DFT results

BaIrPdO6 (space group P312), -2.4% biaxial strain in the (0001) plane, other dimensions held by MS1 -> total magnetic moment per atom 0.33 Bohr magnetons per atom
Cd2SbAsS4Br2 (space group Cm) by LDA -> directionally averaged hole effective mass (harmonic mean) 0.983 m_e
In2AsPSe8 (space group P1, No. 1) by rVV10 -> cell volume per atom 28.5 Å3/atom
Cd6HgS6Se (space group R3m) by PBEsol -> cell volume per atom 25.3 Å3/atom
NaHgSbSe4 (space group I-4, No. 82) by HSE06 -> elastic modulus C33 19.19 GPa, elastic modulus C44 6.12 GPa, polycrystalline Poisson's ratio ν (Hill average) 0.360, longitudinal acoustic velocity (polycrystalline average) 2.136 km/s, shear sound speed (polycrystalline) 0.998 km/s, θD from the mean sound velocity 103.5 K
ScZn5 (space group F-43m, No. 216) by r2SCAN-L -> cell volume per atom 15.9 Å3/atom
BaPb2MgO (space group P4/mmm, No. 123) by HSE06 -> ΔHf -0.64 eV per atom
Zr2Zn3Ga (space group Pmm2, No. 25) by SevenNet-0 (machine-learned potential) (remark: without LO-TO splitting) -> top zone-centre optical mode 228 cm⁻¹
D019 Ti3In (space group P63/mmc) by PBEsol -> cell volume per atom 17.5 Å3/atom
B3 AlAs by TM -> cell volume per atom 22.6 Å3/atom; vs expt.: volume = 22.67 Å³/atom (diffraction)
ordered Cd0.25Zn0.75Te (space group R3m, No. 160), uniaxial strain ε = +1.5% along [11-20] by PBE0 -> calculated minimum direct energy gap 2.513 eV
Ca2MgAsSb (space group Cmc21, No. 36) by SevenNet-0 (machine-learned potential) -> ΔHf -0.99 eV per atom
Pd2In3 (space group P-3m1, No. 164), uniaxial strain ε = +1.2% along [0001] by r²SCAN -> cell volume per atom 20.1 Å3/atom
K2MgGeTe4 (space group I-42m, No. 121) by HISS -> calculated minimum direct energy gap 1.853 eV
AgZn2AlSe4 (space group I-42m, No. 121) by MGGAC -> electron effective mass 0.19 m_e
YNiB2 (space group Amm2, No. 38), at p = 2 GPa by r²SCAN (remark: without LO-TO splitting) -> top zone-centre optical mode 1033 cm⁻¹
BaSr2Cd2O5 (space group C2/m, No. 12) by PBEsol -> electron effective mass 0.30 m_e
Rb2CdF2I2 (space group I4/mmm, No. 139) by HSE06 -> ΔHf -1.95 eV per atom
Nb5Mo (space group Cmmm, No. 65) by r²SCAN -> calculated E_gap 0.00 eV
Ru3Al2Si (space group P4/mmm, No. 123) by PBEsol -> cell volume per atom 12.8 Å3/atom
PdTeO4 (space group C2/c, No. 15) by r²SCAN -> lowest optical phonon frequency at Γ (imaginary shown as negative) 105.6 cm⁻¹
CaAg2In (space group I4/mmm, No. 139) by PBEsol -> average DOS within approximately ±0.4 eV of the Fermi level 0.413 states/eV per atom
baddeleyite-type HfO2, uniaxial strain ε = +1% along [001] by OFR2 -> strain-induced change in total energy 0.647 meV per atom, stress along the uniaxial loading direction (positive for tension) 2.040 GPa
CsInW2O8 (space group P-3m1) by optB88-vdW (remark: doubtful) -> directionally averaged hole effective mass (harmonic mean) 3.321 m_e
BiTe (space group Fm-3m) by PBEsol (remark: without LO-TO splitting) -> top zone-centre optical mode 101 cm⁻¹; vs expt.: BiTe (P-3m1): highest zone-centre phonon = 128 cm⁻¹ (film, Raman at room temperature)
MgY2SiO6 (space group R-3, No. 148) by HSE06 -> calculated E_gap 6.97 eV
Cd2Mg3ZnS2Se4 (space group P1, No. 1) by WC -> electron effective mass 0.16 m_e
ordered LiScSe1.5Te0.5 (space group C2, No. 5) by LDA (remark: doubtful) -> directionally averaged hole effective mass (harmonic mean) 2.511 m_e
LuZn2SbSO5 (space group P1, No. 1) by MACE-MPA-0+D3(BJ) (machine-learned potential) -> lowest optical phonon frequency at Γ (imaginary shown as negative) 83.06 cm⁻¹
Te (space group P3121), at 1 GPa by PBEsol (remark: doubtful: two programs disagree under PBEsol) -> linear thermal expansion coefficient parallel to the c axis at room temperature 4.637 ×10⁻⁶ K⁻¹; vs expt.: Te (A8, P3121) at ambient pressure: linear thermal expansion coefficient = -1.6 10⁻⁶/K (along c)
SrIrSi (space group P4/nmm, No. 129) by r²SCAN -> ρλ along the c-axis 16.19 10⁻¹⁶ Ω m²
TiMoGe4 (space group C2/m, No. 12), same cell size and shape as VMoGe4 by PBEsol -> ρ(300 K) 13.7 μΩ cm